crystal & symmetry & system & method & remark & result & expt. \\
\hline
sodium molybdenum sulfide (NaMoS3) & No. 221 & - & RPBE+SOC & - & DOS near EF (about ±0.2 eV) 0.521 states/eV per atom & - \\
barium tin lead oxide (Ba2SnPbO6) & No. 123 & - & PBEsol & doubtful & DOS near EF (about ±0.2 eV) 0.054 states/eV per atom & - \\
intermetallic MnFe2 & No. 69 & -1.5% equibiaxial strain in (001) & PBE & - & DOS near EF (about ±0.2 eV) 1.087 states/eV per atom; average Fermi velocity 3.073 10⁵ m/s; spin polarization ratio near the Fermi energy 49.09 %; largest local magnetic moment (spin contribution) 2.226 Bohr magnetons; energy relative to the unstrained structure 8.178 meV/atom; average in-plane stress (tensile positive) -6.176 GPa & - \\
strontium silver silicide (SrAg2Si2) & No. 139 & +2% equibiaxial strain in (001) & PBEsol & - & DOS near EF (about ±0.2 eV) 0.314 states/eV per atom; average in-plane stress (tensile positive) 2.276 GPa & - \\
intermetallic AgCu3Co2Sn2 & No. 38 & - & LDA & - & DOS near EF (about ±0.2 eV) 0.753 states/eV per atom; spin polarization ratio near the Fermi energy -15.56 %; largest local magnetic moment (spin contribution) 0.384 Bohr magnetons & - \\
intermetallic TaCoAl2 & No. 123 & - & PBEsol & - & DOS near EF (about ±0.2 eV) 0.692 states/eV per atom; average Fermi velocity 3.653 10⁵ m/s & - \\
intermetallic TiNbMoAl & No. 216 & - & PBE & doubtful & DOS near EF (about ±0.2 eV) 0.380 states/eV per atom; average Fermi velocity 2.109 10⁵ m/s & - \\
C1 N1 Nb1 Ti1 & No. 123 & - & rev-vdW-DF2 & - & DOS near EF (about ±0.2 eV) 0.383 states/eV per atom; average Fermi velocity 7.146 10⁵ m/s; Voigt–Reuss–Hill shear modulus 195.2 GPa; Young's modulus (Voigt–Reuss–Hill average) 480.6 GPa; c11 540.9 GPa; c12 209.1 GPa & C1 N1 Nb1 Ti1 (alloy, Fm-3m): Young's modulus 460 GPa (sound velocity) \\
lithium lead tin sulfide (Li2PbSnS5) & No. 156 & - & rev-vdW-DF2 & - & DOS near EF (about ±0.2 eV) 0.272 states/eV per atom & - \\
barium titanium oxide (BaTi3O6) & No. 155 & - & PBE & - & DOS near EF (about ±0.2 eV) 0.520 states/eV per atom; spin polarization ratio near the Fermi energy 95.99 %; largest local magnetic moment (spin contribution) 1.144 Bohr magnetons & - \\
As1 Cl1 Ni3 Y2 & No. 160 & - & PBEsol & - & DOS near EF (about ±0.2 eV) 0.538 states/eV per atom & - \\
IrRh2Co3 & Cm & - & PBEsol & - & DOS near EF (about ±0.2 eV) 1.347 states/eV per atom; spin polarization ratio near the Fermi energy 8.82 %; largest local magnetic moment (spin contribution) 1.620 Bohr magnetons & - \\